{"formula": "WTaNbRu₃", "sg": "#99", "xc": "r²SCAN+rVV10", "volume per atom [Å³/atom]": 15.4}
{"formula": "ZrGaAl₂", "sg": "#139", "xc": "optB88-vdW", "volume per atom [Å³/atom]": 17.9}
{"formula": "Cu₂InAlS₄", "sg": "#121", "xc": "mBEEF", "volume per atom [Å³/atom]": 19.8}
{"formula": "Si₂SnGe", "sg": "#9", "case": "+2% uniaxial deformation along [001]", "xc": "PBEsol", "volume per atom [Å³/atom]": 24.1}
{"formula": "FrCdI₂Cl", "sg": "#123", "xc": "r2SCAN", "volume per atom [Å³/atom]": 38.5}
{"formula": "GaAl₄P₄As", "sg": "#160", "xc": "GFN1-xTB (tight binding)", "volume per atom [Å³/atom]": 21.6}
{"formula": "B2 NiMn", "sg": "Pm-3m", "xc": "r²SCAN+rVV10", "volume per atom [Å³/atom]": 12.3, "expt.": "volume = 13.23 Å³/atom (diffraction)"}
{"formula": "TiTa₂Nb₃N₆", "sg": "#156", "xc": "optPBE-vdW", "volume per atom [Å³/atom]": 10.9}
{"formula": "PdAg₃", "sg": "#221", "xc": "r²SCAN+SOC", "volume per atom [Å³/atom]": 16.6}
{"formula": "Sc₄SbTe₄", "sg": "#12", "xc": "HSE03", "volume per atom [Å³/atom]": 27.7}
{"formula": "Cs3RbCu2AsP", "sg": "Pm", "xc": "vdW-DF2", "volume per atom [Å³/atom]": 36.1}
{"formula": "Pd₇Te", "sg": "#225", "xc": "GFN1-xTB (tight binding)", "volume per atom [Å³/atom]": 15.7}
{"formula": "ScTaMo₄", "sg": "#216", "xc": "SCAN", "volume per atom [Å³/atom]": 17.3}
{"formula": "B4 magnesium selenide", "case": "+2.4% (112̄0) biaxial strain", "xc": "PET-OMat-S (machine-learned potential)", "volume per atom [Å³/atom]": 27.7}
{"formula": "Pd₂CuSn", "sg": "#69", "xc": "r2SCAN", "volume per atom [Å³/atom]": 15.3}
{"formula": "GaAuBi₂", "sg": "#160", "case": "under 3 GPa pressure", "xc": "r²SCAN+D4", "volume per atom [Å³/atom]": 29.9}